Computed values

According to PBEsol, MgVN2 (space group R-3m) (remark: without LO-TO splitting) has a highest-frequency Γ mode without LO–TO splitting of 713 cm^-1. At the r2SCAN level, MoPd₃ (space group No. 166) (under +4.5% shear between [1-100] and [11-20]) (remark: without LO-TO splitting) shows a highest-frequency Γ mode without LO–TO splitting of 233 cm^-1. According to PBEsol, AlIn2GaO6 (space group P-6m2) has an average volume per atom of 11.2 Å³/atom. At the LDA level, Cd₄Al₂AsPN₈ (space group No. 6) shows an average volume per atom of 12.2 Å³/atom. At the PBEsol level, Ba4Hf3SnO12 (space group P4/mmm) shows a calculated min. direct gap of 3.007 eV. According to PBEsol, Ca₂Sc₃GaTe₈ (space group No. 6) (keeping the Ca₂Al₃GaTe₈ lattice) (remark: without LO-TO splitting) has a highest-frequency Γ mode without LO–TO splitting of 305 cm^-1. At the PBEsol level, PtPb₂ (space group No. 225) shows a second-order elastic constant C44 of 10.62 GPa, a Poisson's ratio (Voigt–Reuss–Hill average) of 0.410, a longitudinal sound velocity vl (polycrystalline) of 2.801 km/s, an isotropic aggregate VS of 1.093 km/s and a Debye temperature from elastic constants of 126.1 K. At the PET-OMat-S (machine-learned potential) level, BaRh2GaP (space group Fmm2) shows an ω_max(Γ) of the simulation cell of 355.3 cm^-1. According to HSE03, Ti₄GeC₂Sb (space group No. 187) has an electronic density of states near the Fermi level (within about 0.2 eV) of 0.467 states/eV per atom. Experimentally, CuInSe2 (I-42d) has a volume of 24.30 Å³/atom (293 K, diffraction). According to r2SCAN, CuInSe₂ (space group No. 121) has an average volume per atom of 26.6 Å³/atom. According to vdW-DF-cx, LiHgBiF₆ (space group No. 143) (-0.5% uniaxial deformation along [0001]) has a calculated min. direct gap of 3.807 eV. At the r2SCAN level, VFe₃ (space group No. 221) (+0.5% uniaxial deformation along [111]) (remark: doubtful) shows a net magnetization of 1.19 μB per atom. At the r2SCAN+SOC level, Zr₅NbC₂N₄ (space group No. 38) (remark: doubtful: it includes the strain energy of another functional's geometry) shows a formation energy from the elements of -1.15 eV per atom. At the EV93 level, RbScTe₂ (space group No. 194) (under biaxial strain of +0.8% in the (0001) plane) shows a calculated min. direct gap of 1.584 eV. At the rev-vdW-DF2 level, Hf₂ZnN (space group No. 194) (P = 6 GPa) shows an electronic density of states near the Fermi level (within about 0.2 eV) of 0.392 states/eV per atom. At the HSE06 level, PbSeS (space group No. 46) (remark: doubtful: it includes the strain energy of another functional's geometry) shows an energy of mixing ΔE_mix (reference states: PbSe₂ and PbS₂, both in space group I4/mcm) of 19.22 meV/atom. At the PBEsol level, GaAlPAs (space group No. 160) shows a bulk modulus B0 of 77 GPa. Measurements on unstrained V2MoO8 (Cmm2) find a volume of 13.18 Å³/atom (diffraction). At the HSE06 level, V2MoO8 (space group Cmm2) (-2% uniaxial strain along [001]) (remark: doubtful: it relaxed to a cell whose proportions differ from the given one's by over 8%) shows an average volume per atom of 14.0 Å³/atom. According to r2SCAN, GaB₂NP₂ (space group No. 156) has an orientationally averaged effective hole mass (harmonic average) of 0.362 m0. As measured, HfO2 (PbCl2 type, Pnma) at ambient pressure has a bulk modulus of 340 GPa. At the PET-OMAD-S (machine-learned potential) level, HfO2 (space group P42/nmc) (at 7.5 GPa) shows a bulk modulus B0 of 239 GPa. At the r2SCAN+D3(BJ) level, ScSb₃Se₄Te₂ (space group No. 8) shows an orientationally averaged effective hole mass (harmonic average) of 0.527 m0. At the PBEsol level, K₂CdBr₃Cl (space group No. 8) shows a mean clamped-ion dielectric constant of 3.250 and a direction-averaged n(0) of 1.803. According to LDA, Ta₄SiC₂As (space group No. 187) has an electronic density of states near the Fermi level (within about 0.2 eV) of 0.279 states/eV per atom. At the rVV10 level, V₂Te (space group No. 129) shows an electronic density of states near the Fermi level (within about 0.4 eV) of 0.869 states/eV per atom and an ω_max(Γ) of the simulation cell of 298.9 cm^-1.